Crystal; Symmetry; Theory; Result; experiment
ZnSrO2; Pna21; GW (G0W0@r2SCAN); "calculated least direct gap 4.13 eV; quasiparticle weight at valence top 0.76; quasiparticle weight at conduction bottom 0.84; calculated band gap with spin-orbit coupling 4.13 eV; calculated least direct gap with spin-orbit coupling 4.13 eV"; ZnSrO2 (Pnma): band gap = 3.95 eV (nanostructure, optical absorption edge)
LaCN2F; Cmcm; r2SCAN; hydrostatic bulk modulus 104 GPa; -
CdRbSbI6; P312; r2SCAN+rVV10; "calculated least direct gap 2.60 eV; calculated band gap with spin-orbit coupling 2.25 eV"; -
NbSrCsS4; P21/m; r2SCAN+rVV10; electron effective mass 1.50 electron masses; -